Within r2SCAN+U, La2CeTe2Br5 (space group No. 139) is found to have a cell volume per atom of 32.4 Å3/atom. LaTiO3 (space group R-3c) was studied in r2SCAN+U, where its bulk modulus B equals 178 GPa. Within DFT (PBE), Sr2InRuO6 (space group No. 14) is found to have a mass density of 6.03 g/cm3, an energy relative to the most stable decomposition products of 10 meV/atom and a cohesive energy per atom of 5.03 eV/atom. La3Pt4In4 (space group No. 71) was studied in DFT (PBE), where its shear modulus G equals 20 GPa and its elastic modulus (E) equals 55 GPa. Within r2SCAN meta-GGA, K4SeS2 (space group No. 166) is found to have a calculated electronic band gap of 2.03 eV. Pr2AlRhO6 (space group R-3) was studied in r2SCAN meta-GGA, where its cell volume per atom equals 11.5 Å3/atom. Within HSE06 hybrid DFT, Na2CaGeO4 (space group I-42m) is found to have a calculated minimum direct energy gap of 4.84 eV. Within r2SCAN meta-GGA, M'-DyTaO4 is found to have an E_f of -3.59 eV/atom. Within r2SCAN meta-GGA, LuCuZn3Te5 (space group No. 156) is found to have an E_f of -0.72 eV/atom. Ti3Ga (space group No. 139) was studied in r2SCAN meta-GGA, where its mass density equals 5.43 g/cm3. Within an optimally tuned hybrid (PBE-based), Mg2FeH5 (space group No. 139) is found to have a min. direct gap minus Eg (optimally tuned hybrid DFT) of 0.00 eV, a SR exact-exchange weight from optimal tuning of 15.2 % and a Wannier spread Ω of the orbital used for tuning of 2.60 Å². Within r2SCAN+rVV10, LiNp3Sb5 (space group No. 193) is found to have an E_f of -0.70 eV/atom. VOsB8 (space group P21212) was studied in DFT (PBE), where its mass density equals 6.77 g/cm3, its energy relative to the most stable decomposition products equals 87 meV/atom, its cohesive energy per atom equals 6.58 eV/atom and its DOS at the Fermi level equals 0.10 per eV per atom. Zr3Be5Zn (space group No. 38) was studied in r2SCAN meta-GGA, where its E_f equals -0.21 eV/atom. In the lab, RbCl (Fm-3m) shows a volume of 35.63 Å³/atom (diffraction). rock-salt RbCl (space group No. 225) was studied in DFT (PBE), where its cell volume per atom equals 37.6 Å3/atom. TiNbBO (space group No. 63) was studied in DFT (PBE), where its E_f equals -1.55 eV/atom. KVO2 (space group No. 122) was studied in r2SCAN+U, where its mass density equals 3.23 g/cm3. Within DFT (PBEsol), Lu6Co6Ni16Al (space group No. 225) is found to have a mass density of 10.32 g/cm3 and a DOS at the Fermi level of 1.20 per eV per atom. Na2CaO2 (space group P-3m1) was studied in r2SCAN meta-GGA, where its calculated electronic band gap equals 3.47 eV. Sc3Zr3C2S4 (space group P-6m2) was studied in r2SCAN meta-GGA, where its bulk modulus B equals 141 GPa. Within r2SCAN+rVV10, AgNCl (space group No. 70) is found to have a mass density of 3.76 g/cm3, an energy relative to the most stable decomposition products of 85 meV/atom and a cohesive energy per atom of 3.47 eV/atom. SrNiSn3 (space group I4mm) was studied in r2SCAN meta-GGA, where its E_f equals -0.44 eV/atom. Within r2SCAN meta-GGA, Ca2Pt (space group No. 62) is found to have a net spin moment of 0.00 μ_B/atom. Experiment gives KVO3 (orthorhombic, Pbcm) a formation enthalpy of -1170 kJ/mol. KVO3 (space group C2/c) was studied in DFT (PBEsol), where its E_f equals -2.38 eV/atom. Within r2SCAN meta-GGA, YbHBr (space group No. 129) is found to have a bulk modulus B of 23 GPa. Li5Ni3O8 (space group P2/c) was studied in r2SCAN meta-GGA, where its cell volume per atom equals 8.0 Å3/atom. MgNb2Si2 (space group No. 127) (spin-unpolarized) was studied in r2SCAN meta-GGA, where its E_f equals -0.47 eV/atom. Within r2SCAN+rVV10, Co3Mn2O6(OH)4 (space group Cm) is found to have an E_f of -1.50 eV/atom. As measured, GaPO4 (P3121) has a band gap of 7.1 eV. Within r2SCAN meta-GGA, GaPO4 (space group No. 5) is found to have a calculated electronic band gap of 5.46 eV. K4MgCr2F11 (space group No. 15) was studied in r2SCAN+U, where its cell volume per atom equals 14.7 Å3/atom. Measurements on CsH (Fm-3m) find a volume of 32.40 Å³/atom (diffraction). Within r2SCAN+rVV10, CsH (space group No. 221) is found to have a cell volume per atom of 26.6 Å3/atom. Mg3Nb6O11 (space group No. 164) was studied in DD-r2SCANH with spin-orbit coupling, where its minimum direct energy gap less the fundamental gap with the dielectric-dependent hybrid DD-r²SCANH equals 0.50 eV.